Simulation summary

GGA-PBEsol gives Y3Ag4InS8 (C2/m) a lattice parameter along the a axis of 13.83 Å, a lattice constant b of 7.969 Å and a c-axis lattice parameter of 8.793 Å.

r²SCAN predicts that RuNi5 (Amm2) has a density of states within about 0.4 eV of the Fermi energy of 1.232 states/eV per atom, a spin polarization near the Fermi level of -53.82 % and a maximum site-projected spin moment of 1.085 μ_B.

WC gives the (0001) surface of Ir (P63/mmc) (6.6 Å film) a density of states within about 0.2 eV of the Fermi energy of 1.599 states/eV per atom.

mBEEF gives the (100) TiPd2Au4 surface (C2/m) (film 13.5 angstroms in thickness) a density of states within about 0.2 eV of the Fermi energy of 0.520 states/eV per atom.

GGA-PBEsol gives FePdMnNi (C2/m) (remark: doubtful) a lattice parameter along the a axis of 4.448 Å, a lattice constant b of 2.565 Å, a c-axis lattice parameter of 16.61 Å, a density ρ of 9.713 g/cc, a nearest-neighbor distance averaged over all atoms of 2.477 Å and a mean bond length at the Fe site for 12-fold coordination of 2.507 Å.

WC predicts that MgZn2Te3 (I-4m2) has a theoretical Eg^dir of 1.321 eV.

r²SCAN+rVV10 predicts that Bi2Si3O9 (P6_3/m) (remark: doubtful: it includes the strain energy of another functional's geometry) has an E_form of -2.52 eV per atom.

DFT-LDA predicts that Al3GaSb2As2 (Cmm2) has a Vickers hardness HV from an empirical formula of 5.630 GPa, a polycrystalline longitudinal elastic wave velocity vl of 5.035 km s⁻¹, a transverse acoustic velocity vT in polycrystalline form of 2.883 km s⁻¹ and a Debye temperature (elastic) of 325.4 K.

GGA-PBEsol predicts that AgIn4Bi (Pm) has an E_form of 0.03 eV per atom.

r²SCAN+SOC gives the (001) surface of PtBiSe (P213) (6.4 Å film) (remark: doubtful: it includes the strain energy of another functional's geometry) a surface energy γ of 0.49 J m⁻².

revTPSS gives a neutral He_i center in Ge6TeSe5 (Cm) (cell size N_atoms = 36) a theoretical largest energy gap near the Fermi level of 0.423 eV and a theoretical gap between the highest occupied and lowest unoccupied levels of 0.423 eV.

r²SCAN+rVV10 predicts that a sheet of Sn4PtS3Se7 (Cm) (2 layers) (remark: doubtful) has a me* of 0.65 m0.

r²SCAN predicts that CaRh2Al2 (P4/mbm) has a theoretical VBM–CBM gap of 0.00 eV.

r²SCAN+rVV10 gives the (010) GeSi5 surface (P2_1/m) (film thickness: 3.9 Å, termination: H) a surface energy referenced to the bulk and molecular H2 of 0.252 J m⁻².

r²SCAN predicts that Hf2CoGe2 (P4/mbm) has a lattice parameter along the a axis of 6.234 Å, a c-axis lattice parameter of 4.185 Å, a density ρ of 11.46 g/cc, a nearest-neighbor distance averaged over all atoms of 2.509 Å and a minimum distance between any two atoms of 2.401 Å.

r²SCAN gives the (100) SrIn2I4 surface (C2/m) (film 12.2 angstroms in thickness) an E_vac − E_CBM of 3.11 eV.

r²SCAN+rVV10 gives Na substituting for K in K2Te3 (Pnma) (1 in 24) (remark: doubtful: it includes the strain energy of another functional's geometry) an energy of substitution of 0.54 eV.

GGA-PBEsol predicts that a vanadium substitutional on W in WAs2 (C2/m) (1 of 12 replaced) has a density of states within about 0.4 eV of the Fermi energy of 0.418 states/eV per atom.

GGA-PBEsol predicts that a C_O center in zircon ScVO4 (1 of 24 replaced) has an energy of substitution of 8.42 eV.

HISS predicts that a Nb_Ta center (site 1 of 2) in β-BiTaO4 (1 of 4 replaced) has a theoretical largest energy gap near the Fermi level of 4.731 eV and a theoretical gap between the highest occupied and lowest unoccupied levels of 4.731 eV. In experiments on undoped BiTaO4 (P-1), the band gap is 2.77 eV (powder, UV-visible diffuse reflectance).

GGA-PBEsol gives a Ga_Zn center in Nb3Zn (Pm-3n) (1 of 8 replaced) a density of states within about 0.4 eV of the Fermi energy of 1.248 states/eV per atom.

HSE12s gives the (010) surface of Zr8N2O (C2/m) (3.8 Å film) (remark: doubtful: it includes the strain energy of another functional's geometry) a surface energy γ of 2.21 J m⁻².

r²SCAN gives the (10-11) AgIn12Bi6 surface (R-3) (film 16.2 angstroms in thickness) (remark: doubtful: it includes the strain energy of another functional's geometry) a surface energy γ of 0.23 J m⁻².

GGA-PBEsol gives NaLi2LaP2 (P-3m1) an orientationally averaged effective hole mass (harmonic average) of 0.494 m0, a Voigt–Reuss–Hill shear modulus of 44.66 GPa, a polycrystalline Young's modulus (Hill) of 104.8 GPa, a single-crystal elastic constant C11 of 124.1 GPa and a single-crystal elastic constant C12 of 26.21 GPa.